Computed values

CuHfInPd [F-43m, #216]
functional: PET-OMat-S (machine-learned potential)
remark: without LO-TO splitting
highest Γ-point phonon frequency: 153 cm⁻¹

AuCo2CuPt4 [P4mm, #99], biaxially strained by +3% in the (110) plane
functional: PBEsol
perpendicular strain ε_⊥ along the (110) normal: -3.674 %

Fe7Ni2 [P-3m1, #164], biaxially strained by +2.4% in the (0001) plane
functional: rVV10
E(ε) − E(0): 15.67 meV/atom
average of the two in-plane principal stresses (tension taken as positive): 8.613 GPa

Ba3Zn2Pb2Ge2 [Cm]
functional: BEEF-vdW
volume: 32.7 Å³/atom

ordered ZnSe0.125Te0.875 [Pmm2, #25], +2.4% [100]/[001] shear strain
functional: Stillinger-Weber (force field)
E(ε) − E(0): 1.306 meV/atom
τ_shear: 0.634 GPa

Cu2Pd5Sb [I4/mmm, #139]
functional: r2SCAN
calculated bandgap: 0.00 eV

Ta2W3 [R-3m], -3% uniaxial strain along [0001]
functional: r2SCAN-L
density of electronic states g(E) within roughly 0.2 eV on either side of the Fermi level: 0.543 states/eV per atom
E(ε) − E(0): 13.72 meV/atom
uniaxial tensile stress (negative in compression): -9.566 GPa

Ru2CoNiAl4 [P4/mmm]
functional: HSE06
remark: doubtful: it includes the strain energy of another functional's geometry
ΔH_f: -0.74 eV per atom

AlCuHg2Se4 [I-42m, #121]
functional: PET-OMat-S (machine-learned potential)
volume: 26.2 Å³/atom

fcc Rn
functional: PET-MAD-S 1.6+D3(BJ) (machine-learned potential)
volume: 66.5 Å³/atom

Ru2Ni3Al3Si2 [Amm2], +2% biaxial strain in the (001) plane
functional: HSE06
volume: 12.2 Å³/atom

CuCN2 [P63/mmc]
functional: HSE06
density of electronic states g(E) within roughly 0.2 eV on either side of the Fermi level: 0.476 states/eV per atom

Co7Ni2Y3 [R-3m, #166]
functional: rev-vdW-DF2
density of electronic states g(E) within roughly 0.4 eV on either side of the Fermi level: 1.270 states/eV per atom
degree of spin polarisation around E_F: -43.47 %
highest spin moment of any atom: 1.109 Bohr magnetons

C12H12N2Te2 [P-1, #2]
functional: rVV10
lowest zone-center optical phonon frequency (negative if imaginary): 46.47 cm⁻¹

Ba2PtHgN [P4/mmm]
functional: MACE-MPA-0 (machine-learned potential)
remark: without LO-TO splitting
highest Γ-point phonon frequency: 673 cm⁻¹

C10H14O4Pt [P-1, #2]
functional: rVV10
volume: 9.2 Å³/atom
lab value: volume 9.54 Å³/atom (200 K, diffraction)

HfSe4Sn [P-1, #2]
functional: rVV10
density of electronic states g(E) within roughly 0.4 eV on either side of the Fermi level: 0.395 states/eV per atom

ordered Hf1.5Ti0.5N [Amm2, #38]
functional: HSEsol
density of electronic states g(E) within roughly 0.2 eV on either side of the Fermi level: 0.312 states/eV per atom

S2Ta, two-dimensional structure, +1.2% in-plane uniaxial strain perpendicular to the shortest lattice vector
functional: r2SCAN
avg. NN distance r_NN: 2.473 Å
separation of the outermost nuclei along the surface normal: 3.092 Å
smallest first-neighbour distance of tantalum: 2.473 Å
longest Ta–neighbour distance in the first coordination sphere: 2.485 Å
in-plane transverse strain: -0.390 %

Nb2PtSi2 [Immm, #71]
functional: PBEsol
lowest zone-center optical phonon frequency (negative if imaginary): 114.5 cm⁻¹

BrEuO [P4/nmm, #129], uniaxial strain ε = +0.8% along [001]
functional: r2SCAN+D3(BJ)
total magnetic moment per atom: 2.00 Bohr magnetons per atom

BeCu2GeS4 [C2, #5]
functional: HSE06
unit-cell edge length a: 7.422 Å
lattice constant b: 10.05 Å
cell length c: 5.248 Å
ρ: 4.047 g/cc
avg. NN distance r_NN: 2.177 Å

CrNi6Sb [P4/mmm], -1.6% uniaxial strain along [110]
functional: PBEsol
volume: 11.5 Å³/atom

Au5PdZn4 [Cmmm, #65]
functional: PET-OMat-S (machine-learned potential)
remark: without LO-TO splitting
highest Γ-point phonon frequency: 168 cm⁻¹

C8H6N2S6 [P21/c, #14], under 2 GPa pressure
functional: r2SCAN
calculated bandgap: 0.52 eV

Na2Se3Si [Cmc21, #36], biaxially strained by +0.5% in the (001) plane
functional: HSE06
unit-cell edge length a: 13.65 Å
lattice constant b: 8.134 Å
cell length c: 6.064 Å
ρ: 3.067 g/cc
avg. NN distance r_NN: 2.480 Å
smallest first-neighbour distance of sodium: 2.940 Å

Rh4NiAgAl6 [C2/m]
functional: PBEsol
volume: 13.4 Å³/atom

B3NP2 [P3m1, #156]
functional: PBEsol
polycrystalline transverse sound velocity: 7.056 km s⁻¹
Debye temperature Θ_D from the average sound velocity: 1086 K

KNbO3 [Pm-3m, #221], uniaxial strain ε = -1% along [001]
functional: PBEsol
median photon energy of the optical transitions: 5.130 eV
E(ε) − E(0): 1.666 meV/atom
uniaxial tensile stress (negative in compression): -4.100 GPa

PbPdS [Pca21, #29]
functional: PET-OMat-S (machine-learned potential)
remark: without LO-TO splitting
highest Γ-point phonon frequency: 271 cm⁻¹

AsHSr [R3m, #160], biaxially strained by +1.5% in the (0001) plane
functional: vdW-DF-cx
harmonic mean of the directional hole effective masses: 0.233 m₀
E(ε) − E(0): 2.244 meV/atom
average of the two in-plane principal stresses (tension taken as positive): 1.083 GPa

ordered FeIn0.5Ga1.5Se4 [C2, #5], ferromagnetic (001) sheets with alternating magnetization
functional: PBEsol
highest spin moment of any atom: 3.032 Bohr magnetons
ΔE relative to the FM-initialized calculation: 4.27 meV per Fe atom